Calculated properties

Compound & Symmetry & System & Method & Remark & Result & measured \\
\hline
monoclinic Co$_{5}$Pt$_{7}$ & Cm & neutral antisite Pt on the Co sublattice (site 3 of 5), periodic cell with 36 atoms & r²SCAN & - & density of states within about 0.4 eV of the Fermi level 0.754 states/eV per atom; spin polarisation near the Fermi level -41.75 %; net spin moment of the cell 35.94 μB; largest spin moment on one atom 2.240 μB & - \\
orthorhombic HfNb$_{3}$C$_{4}$ & Cmmm & Ta dopant on a Nb site (site 1 of 2), substituted fraction x = 1/12 & LDA & doubtful: it includes the strain energy of another functional's geometry & substitution energy -0.20 eV & - \\
Pt5Au & P4/mmm & Ni substituting for Pt (site 3 of 3), 10% Ni & PBEsol+DMFT & - & largest lasting moment of a d shell in the paramagnet 0.481 μB; largest instantaneous moment of a d shell 1.060 μB & - \\
tetragonal BaPdGa$_{6}$ & P4/mmm & - & HISS & - & density of states within about 0.4 eV of the Fermi level 0.238 states/eV per atom & - \\
tetragonal MgLaCoAl$_{2}$ & P4/mmm & - & r²SCAN & - & density of states within about 0.4 eV of the Fermi level 0.371 states/eV per atom & - \\
AlB2-type chromium diboride & P6/mmm & Al dopant on a Cr site, doped with 25% aluminum & revTPSS & - & density of states within about 0.4 eV of the Fermi level 0.367 states/eV per atom; spin polarisation near the Fermi level 31.64 %; net spin moment of the cell 4.875 μB; largest spin moment on one atom 1.659 μB & - \\
tetragonal YTi$_{3}$Pd$_{12}$ & P4/mmm & neutral antisite Pd on the Ti sublattice (site 1 of 2), 32-atom supercell, referenced to the pure elements & GGA-PBEsol & - & formation energy 2.75 eV & - \\
Y2Pt6P & R-3m & - & PET-OMAD-S (machine-learned potential) & - & lowest optical phonon at the zone centre (negative if imaginary) 56.04 cm⁻¹ & - \\
monoclinic MgIrZn & C2/m & - & r²SCAN & - & lattice constant a 8.855 Å; lattice constant b 4.907 Å; lattice constant c 5.528 Å & - \\
Zr2VTe6 & C2/m & - & LDA & - & density of states within about 0.2 eV of the Fermi level 0.683 states/eV per atom; spin polarisation near the Fermi level 66.49 %; largest spin moment on one atom 1.674 μB & - \\
LaPtSbO6 & P312 & (11-20) surface, 10.5 Å film & r2SCAN+rVV10 & - & ionization energy 6.15 eV & - \\
Fe2PdPtTe8 & C2/m & - & TM & doubtful: it includes the strain energy of another functional's geometry & energy of mixing from FePdTe4 and FePtTe4 in the P2/m structure 0.703 meV/atom & - \\
tetragonal CaMgAgGaSe$_{4}$ & I$\bar{4}$ & - & GGA-PBEsol & - & static dielectric constant 8.9 & - \\
Hf2Pt2GaBi & - & (110) film, about 9 Å thick, with Sb for the outermost Bi & SG4 & - & work function 4.01 eV & - \\
monoclinic In$_{7}$P$_{6}$As & Cm & Sb dopant on a P site (site 6 of 6), doped with 8.33% antimony & HSE06 & - & lattice constant a 18.40 Å; lattice constant b 4.227 Å; lattice constant c 10.35 Å; mean distance from the doped site to its 4 nearest neighbours 2.757 Å; change in volume per atom 2.219 % & - \\
CaCu2O3 & Pmmn & (100) surface, 4.1 Å film & r²SCAN & - & calculated band gap 0.36 eV & - \\
ScTi4In5 & P4/mmm & (110) surface, 8.5 Å film & HSE06 & - & calculated band gap 0.00 eV & - \\
hexagonal SnAg & P6$_{3}$/mmc & - & r2SCAN+SOC & - & density of states within about 0.4 eV of the Fermi level 0.373 states/eV per atom & - \\
tetragonal Ru$_{3}$GeSi$_{2}$(1 1 0) surface & P4/mmm & film 8.3 angstroms in thickness & LDA & doubtful: it includes the strain energy of another functional's geometry & surface energy 1.91 J/m2 & - \\
tetragonal HfSiS & P4/nmm & - & GGA-PBEsol & - & lattice constant a 3.504 Å; lattice constant c 7.938 Å; density 8.133 g/cm³; mean distance to the nearest neighbour 2.579 Å; mean distance from S to its 5 nearest neighbours 2.656 Å & a = 3.52, c = 8 Å (tetragonal PbFCl type) \\
hexagonal MoRuGe & P$\bar{6}$m2 & - & MACE-MPA-0 (machine-learned potential) & - & bulk modulus 304 GPa & - \\
monoclinic Hf$_{2}$TiVTe$_{8}$ & C2/m & - & rev-vdW-DF2 & - & density of states within about 0.4 eV of the Fermi level 0.493 states/eV per atom; spin polarisation near the Fermi level 33.38 %; largest spin moment on one atom 1.416 μB & - \\
trigonal HfZr$_{3}$Zn$_{8}$ & P3m1 & neutral antisite Zr on the Zn sublattice (site 1 of 4), 36-atom supercell, referenced to the pure elements & r²SCAN & - & formation energy 0.65 eV & - \\
trigonal Ti$_{2}$Rh$_{3}$Cu(10$\bar{1}$0) surface & P$\bar{3}$m1 & film 7.4 angstroms in thickness & HSE06 & - & calculated band gap 0.00 eV & - \\
Cu2ZnSnS4 & I-4 & I substituting for S, 12.5% I & HSE06 & - & calculated widest gap near the Fermi level 0.455 eV; calculated gap between filled and empty levels 0.000 eV & - \\
HfZr5RuS & P1 & - & HSE06 & doubtful: it includes the strain energy of another functional's geometry & formation energy -0.55 eV/atom & - \\
orthorhombic Ba$_{2}$HgS$_{3}$ & Pnma & neutral vacancy on the S sublattice (site 2 of 3), 48-atom supercell, referenced to the pure elements & GGA-PBEsol & - & formation energy 1.95 eV & - \\
tetragonal Hg$_{2}$STe & I$\bar{4}$2d & neutral vacancy on the Te sublattice, 32-atom supercell, referenced to the pure elements & LDA & doubtful: it includes the strain energy of another functional's geometry & formation energy 1.72 eV & - \\
orthorhombic Fe$_{2}$CoNi$_{5}$ & Cmmm & - & HSE06 & - & density of states within about 0.4 eV of the Fermi level 0.220 states/eV per atom; spin polarisation near the Fermi level -0.98 %; largest spin moment on one atom 3.507 μB; energy of mixing from Co3Ni5 and Fe3Ni5 in the Cmmm structure -57.64 meV/atom & - \\
RbAuTe & P63/mmc & As substituting for Te, 1 in 8 & GGA-PBEsol & - & substitution energy 0.89 eV & - \\
cubic perovskite strontium titanate & - & Rh dopant on a Sr site, substituted fraction x = 1/8 & r²SCAN & doubtful: the cell's symmetry or starting geometry may have kept it from a lower structure & substitution energy 9.12 eV & - \\
MnTe2S6 & C2/m & neutral Te interstitial, 27-atom cell, from the pure elements & PET-OMat-S (machine-learned potential) & doubtful: it includes the strain energy of another functional's geometry & formation energy 1.86 eV & - \\